Simulation summary

When the (11-20) facet of trigonal ZnFeTe₂ [P-3m1, #164] (8.3 Å film) is calculated with DFT (PBEsol) (remark: doubtful), the D(E) averaged from about 0.2 eV below to about 0.2 eV above E_F is 0.947 states/eV per atom.

When In2GaAl3P2N4 [P1] is calculated with SevenNet-0 (machine-learned potential), the G_Hill is 38.51 GPa, the isotropic Young's modulus in the Voigt–Reuss–Hill (VRH) scheme is 102.3 GPa, the frequency of the highest optical mode at Γ in the computed cell is 555.8 cm-1, the mixing enthalpy with respect to P31m In₂GaAl₃N₆ and P31m In₂GaAl₃P₆ is 173.6 meV per atom, the Poisson's ratio (Hill) is 0.329 and the Vickers hardness predicted by an empirical model is 5.814 GPa.

When rhombohedral ReSTe [R3m, #160] is calculated with PBE+D3(BJ), the atomic volume is 20.1 Å3/atom. Experimentally, ReSTe (F-43m) has a volume of 21.19 Å³/atom (diffraction).

When the (010) facet of orthorhombic Ga₂AlAs₃ [Imm2, #44] (12.2 Å film) is calculated with PBEsol+D3(BJ), the electron affinity χ is 4.21 eV.

When tetragonal Zr₂TiSnO₈ [I-4m2, #119] is calculated with DFT (PBE) (remark: doubtful: the cell and its end members may not have kept one structure), the mixing enthalpy with respect to I41/amd ZrSnO₄ and I41/amd ZrTiO₄ is 9.463 meV per atom.

When Ga2AlInO6 [R3] is calculated with DFT (PBEsol) (remark: doubtful), the harmonic average of the effective mass of holes over crystal directions is 1.504 m0.

We ran DFT (PBE) on orthorhombic ordered NiGe₀.₅Si₀.₅ [Pmm2, #25] and found that its atomic volume is 12.6 Å3/atom.

When the (101) surface of Ni2B [I4/mcm] (4.8 Å film) is calculated with DFT (PBEsol), the D(E) averaged from about 0.2 eV below to about 0.2 eV above E_F is 0.514 states/eV per atom.

We ran DFT (PBEsol) on the (100) facet of monoclinic Ti₂W₃ [C2/m, #12] (19.3 Å film) and found that its average distance from each atom to its closest neighbor is 2.640 Å, its slab thickness d between the centres of the outermost atoms is 17.65 Å and its shortest interatomic distance is 2.495 Å.

When a neutral Br vacancy (site 2 of 4) in HfZrBr8 [P2] (30-atom cell) is calculated with PBE+D3(BJ), the mean outward displacement of first-shell atoms from the defect site is 0.655 Å and the max. displacement of host atoms is 0.683 Å.

We ran DFT (PBE) on neutral zirconium on the titanium site (Zr_{Ti}) (site 1 of 2) in monoclinic ordered Zr₀.₂₅Ti₀.₇₅Si₂ [Cm, #8] (24-atom cell, from the pure elements) (remark: doubtful: it includes the strain energy of another functional's geometry) and found that its E_form is 0.14 eV.

When the (0001) facet of hexagonal VSi₂ (6.3 Å film) is calculated with DFT (PBEsol), the D(E) averaged from about 0.2 eV below to about 0.2 eV above E_F is 0.794 states/eV per atom, the spin polarization ratio near the Fermi energy is -6.21 % and the largest on-site spin moment is 0.902 Bohr magnetons.

When a nanosheet of monoclinic ZnWO₄ [C2/c, #15] (3 layers) is calculated with r²SCAN+rVV10, the IP is 7.91 eV.

We ran r2SCAN meta-GGA on trigonal Zn₃S₂Se [P3m1, #156] and found that its computed max. energy gap near E_F is 2.162 eV and its computed occupied-unoccupied gap is 2.162 eV.

We ran DFT (PBE) on Ni3Cd2Sn2 [C2/m] and found that its D(E) averaged from about 0.4 eV below to about 0.4 eV above E_F is 0.606 states/eV per atom.

When the (110) facet of chalcopyrite CuInSe₂ (4.1 Å film) is calculated with DFT (PBE), the IP is 5.27 eV. When CuInSe2 (I-42d) is measured, the ionisation energy is 5.65 eV (single crystal, (011) face, photoelectron spectroscopy).

When a cadmium substitutional (Cd_{In}) in bcc In (1 in 32) is calculated with r2SCAN meta-GGA (remark: doubtful: it includes the strain energy of another functional's geometry), the ΔE_sub is 0.03 eV.

We ran r2SCAN meta-GGA on the (11-20) facet of trigonal ordered Sn₀.₂₅Si₀.₇₅ [P3m1, #156] (6.1 Å film, hydrogen-capped) and found that its IP is 5.29 eV.

We ran DFT (PBE) on K substituting for Sr in SrCuO2 [Cmcm] (1 in 8) (remark: doubtful: it includes the strain energy of another functional's geometry) and found that its ΔE_sub is 2.69 eV.

We ran DFT (PBEsol) on the (010) facet of orthorhombic TaMo [Cmmm, #65] (14.0 Å film) and found that its D(E) averaged from about 0.2 eV below to about 0.2 eV above E_F is 0.790 states/eV per atom.

We ran HSE03 on trigonal GaAl₂N₃ [P3m1, #156] and found that its computed max. energy gap near E_F is 4.029 eV and its computed occupied-unoccupied gap is 4.029 eV. In experiments on GaAl2N3 (alloy, P63mc), the band gap is 4.87 eV (film, optical transmittance and reflectance).

When tetragonal TaAsO₅ [P4/nmm, #129] is calculated with r²SCANh, the computed E_g is 4.79 eV.

When a neutral O vacancy (next to 3 Al) in InGaAl2O6 [Cm] (30-atom cell, from the pure elements) is calculated with MACE-MPA-0 (machine-learned potential), the E_form is 6.50 eV.

We ran rVV10 on trigonal TiSnS₃Se [P3m1, #156] and found that its computed occupied-unoccupied gap is 0.030 eV.

When a (110)-oriented slab of TlAs (about 9 Å thick, with Bi for the outermost As) is calculated with DFT (PBE), the workfunction is 3.98 eV.

We ran PET-MAD-S 1.6 (machine-learned potential) on Al substituting for Ge (next to 4 Ge) in Ge3Si [P-4m2] (1 in 24) and found that its ΔE_sub is 0.01 eV.

We ran DFT (PBEsol) on orthorhombic HfWV₂O₈ [Pmmm, #47] and found that its D(E) averaged from about 0.4 eV below to about 0.4 eV above E_F is 0.496 states/eV per atom, its spin polarization ratio near the Fermi energy is 76.25 % and its largest on-site spin moment is 1.667 Bohr magnetons.

When a neutral native rhenium interstitial (Reᵢ) in hexagonal Re [P6₃/mmc, #194] (36-atom cell, from the pure elements) is calculated with DFT (PBE) (remark: doubtful), the E_form is 8.29 eV.

We ran DFT (PBEsol) on a neutral Hf vacancy (site 2 of 2) in Hf2GeSiO8 [I-4] (24-atom cell) and found that its mean outward displacement of first-shell atoms from the defect site is 0.143 Å and its max. displacement of host atoms is 0.280 Å.

When the (11-20) facet of hexagonal MoP (8.0 Å film) is calculated with DFT (PBE) (remark: doubtful: it includes the strain energy of another functional's geometry), the γ_surf is 2.48 J/m2.

We ran PBE+D3(BJ) on rhombohedral ZnSnN₂ [R3m, #160] and found that its computed E_g is 0.00 eV.

We ran r2SCAN meta-GGA on neutral titanium on the cobalt site (Ti_{Co}) in C15 TiCo₂ (24-atom cell, Co-rich) (remark: doubtful: it includes the strain energy of another functional's geometry) and found that its E_form is 0.58 eV.